Calculated properties

Compound & Symmetry & System & Theory & Calculated Eg [eV] & lab value \\
\hline
Hf4AuAgAl6 & C2/m & +2% equibiaxial strain in (001) & DFT-PBEsol & 0.00 & - \\
MgZn3O4 & P3m1 & ε_biax = +2% in the (0001) plane, all other strains zero & HSE06@PBE & 2.90 & MgZn3O4 (alloy, P63mc): band gap 3.83 eV (film, optical absorption) \\
cubic double perovskite Ba2YNbO6 & - & fixed Ba2ScNbO6 cell & GW (G0W0@PBE) & 4.58 & unstrained Ba2YNbO6 (Fm-3m): band gap 3.8 eV (powder, diffuse reflectance) \\
Fe2Co2MnNi & P4/mmm & - & DFT-PBE & 0.00 & - \\
Hf3Zr4N7 & C2/m & +3% equibiaxial strain in (100) & DFT-r2SCAN & 0.00 & - \\
YTaO4 & P-4m2 & P = 4.5 GPa & GW (G0W0@PBE) & 3.77 & YTaO4 (phase not stated) at ambient pressure: optical gap 5.0 eV (luminescence excitation spectrum) \\
PdInSi & I4mm & - & DFT-r2SCAN & 0.00 & - \\
BiIn2GaO6 & R3 & - & PBEsol0 & 3.52 & - \\